First-principles data

AgGaP2Se6 (P-31c) by optPBE-vdW → volume 25.0 Å³ per atom [experimental value: volume 23.44 Å³/atom (diffraction)]
Fe2PtAu (P4/mmm, No. 123) by r²SCAN (remark: doubtful: it includes the strain energy of another functional's geometry) → formation energy -0.09 eV per atom
Mg2Cd2Zn2Se5S (C2, No. 5) by GGA-PBEsol → bulk modulus 56 GPa
BaZn2Si2O7 (Cmcm, No. 63), substitutional antimony impurity at the silicon site, on 1 of 4 sublattice sites by GGA-PBEsol → net spin moment of the cell 1 μB, largest spin moment on one atom 0.208 μB
CaAg8Zn4 (C2/m), neutral Zn vacancy, 26-atom cell by GGA-PBEsol → density of states within about 0.4 eV of the Fermi level 0.328 states/eV per atom
Pd4CuAl3(110) slab (P4/mmm, No. 123), 10.7 Å slab by HSE (remark: doubtful) → density of states within about 0.2 eV of the Fermi level 0.225 states/eV per atom
CoPt4Cu7 (P2/m) by EAM (force field) → transverse speed of sound in a polycrystal 1.809 km/s, elastic Debye temperature 263.8 K
NaAgCl6 (P-1), S substituting for Cl (3-fold site), 1 in 24 by r2SCAN+rVV10 → calculated gap between filled and empty levels 0.683 eV
MgLa2Si2 (P4/mbm, No. 127) by BEEF-vdW → density of states within about 0.4 eV of the Fermi level 0.430 states/eV per atom
MgYCuP2 (P3m1), Ag substituting for Mg, 1 in 9 by r2SCAN+SOC (remark: doubtful: it includes the strain energy of another functional's geometry) → substitution energy 1.58 eV
Ca2Cu4GeAs3 (P-4m2, No. 115), neutral arsenic-on-copper antisite (site 1 of 3), 30-site supercell by GGA-PBEsol → density of states within about 0.4 eV of the Fermi level 0.232 states/eV per atom
Zr4TiN5 (I4/m), (110) surface, 10.0 Å film by HSE03 → calculated band gap 0.00 eV
ZrSc3N4 (Pm-3m), C substituting for N (next to 6 Sc), 1 in 16 by r²SCAN → lattice constant a 4.535 Å, mean distance from the doped site to its 6 nearest neighbours 2.263 Å, change in volume per atom 0.688 %
CsGeSbBr6 (P312, No. 149) by GGA-PBEsol → bulk modulus 12 GPa
Ag2V3S6Te (P-62m, No. 189) by LDA → calculated band gap 0.00 eV
Ta2S, V substituting for Ta (13-fold site) in a sheet, 25% V by PBEsol+SOC (remark: doubtful: the moment doesn't fit the electron count, so bands are partly filled on this k-mesh) → net spin moment of the cell 0.779 μB, largest spin moment on one atom 0.678 μB, largest orbital moment on one atom, in size 0.012 μB
In4Bi(010) slab (C2/m, No. 12), 9.4 Å slab by rMS-RPBEl (remark: doubtful: it includes the strain energy of another functional's geometry) → surface energy 0.30 J/m²
TaTi2WMo2 (P4/mmm, No. 123) by GGA-PBEsol → elastic constant C33 279.6 GPa, elastic constant C44 35.39 GPa, energy of mixing from TaW3Mo2 and TaTi3Mo2 in the P4/mmm structure 23.34 meV/atom, Poisson's ratio (Hill average) 0.396, longitudinal speed of sound in a polycrystal 4.860 km/s, transverse speed of sound in a polycrystal 2.016 km/s
Sn4Cd3HgS8 (P-3m1, No. 164) by PET-OMat-S (machine-learned potential) → volume 27.9 Å³ per atom
Sr3Pd2Sn3(010) slab (C2/m, No. 12), 9.3 Å slab by GGA-PBEsol → density of states within about 0.2 eV of the Fermi level 0.647 states/eV per atom
CaTl2O4 (Cmcm, No. 63), substitutional cadmium impurity at the calcium site, on 1 of 6 sublattice sites by r²SCAN → substitution energy 4.34 eV
Zr2N2O (C2/m, No. 12) by GGA-PBEsol → volume 13.7 Å³ per atom
Mg3CdZn2S6 (R3m), O substituting for S (site 5 of 6), 1 in 18 by r²SCAN → lattice constant a 3.933 Å, lattice constant c 57.74 Å, mean distance from the doped site to its 4 nearest neighbours 2.156 Å, change in volume per atom -2.591 %
V12Ge3As (Fm-3, No. 202) by GGA-PBEsol → formation energy -0.42 eV per atom
Au3Sn2Bi(010) slab (P2_1/m, No. 11), 6.3 Å slab by r²SCAN → work function 4.49 eV
orthorhombic-I ZrO2 (Pbca, No. 61) by HSE → formation energy -3.58 eV per atom [experimental value: ZrO2 (monoclinic, P21/c): formation enthalpy -263.1 kcal/mol (298 K)]
Cd2HgZn3Se6 (Cm, No. 8), neutral mercury-on-cadmium antisite (site 1 of 2), 36 atoms per supercell, pure elements as reference by LDA (remark: doubtful: it includes the strain energy of another functional's geometry) → formation energy 0.67 eV
LaNb2Al4(100) slab (I4/mmm, No. 139), 3.5 Å slab by r²SCAN → calculated band gap 0.00 eV
RuIr5Ga4 (P4/mmm, No. 123) by r²SCAN → formation energy -0.29 eV per atom
Cd2Zn5Te7 (P1, No. 1), substitutional mercury impurity at the zinc site (site 2 of 5), on 1 of 10 sublattice sites by HSE (remark: doubtful: it includes the strain energy of another functional's geometry) → substitution energy 0.70 eV
Cd6Zn2SSe7 (P3m1, No. 156), neutral cadmium self-interstitial, 48-site supercell by GGA-PBEsol → calculated widest gap near the Fermi level 0.200 eV, calculated gap between filled and empty levels 0.000 eV
ZrTiWSi2 (Cmmm) by GGA-PBEsol → volume 15.6 Å³ per atom